Calculated properties

According to r2SCAN+rVV10, Hf3S3Se2Te (space group P3m1) has a calculated band gap E_g of 0.0 eV.
When UPTe (I4/mmm) is measured, the ordered moment is 1.44 μB (for U, at liquid helium temperature, by neutron diffraction). At the LDA (VWN) level, UPTe (space group I4/mmm) shows an electronic DOS in a window of about ±0.2 eV centered on the Fermi energy of 2.108 states/eV per atom, a spin polarisation of the electronic states near the Fermi level of 69.63 % and a largest atomic spin magnetic moment of 1.333 μ_B.
At the r2SCAN+rVV10 level, C5FeSe5 (space group C2/c) shows a unit-cell parameter a of 13.58 angstrom, a b-axis lattice constant of 7.676 angstrom, a c lattice constant of 11.34 angstrom, a crystal density of 3.136 g cm⁻³, a mean nearest-neighbor separation of 1.692 angstrom and an angle β between the conventional lattice vectors a and c of 113.7 °.
At the GGA-PBEsol level, Ca2YO3 (space group P-3m1) shows an elastic stiffness c33 of 237.7 GPa, an elastic stiffness c44 of 95.87 GPa, a Hill-averaged Poisson ratio of 0.225, a longitudinal wave speed c_L in a polycrystal of 7.466 km s⁻¹, a transverse wave speed c_T in a polycrystalline solid of 4.449 km s⁻¹ and a Debye temperature Θ_D from the average sound velocity of 616.6 K.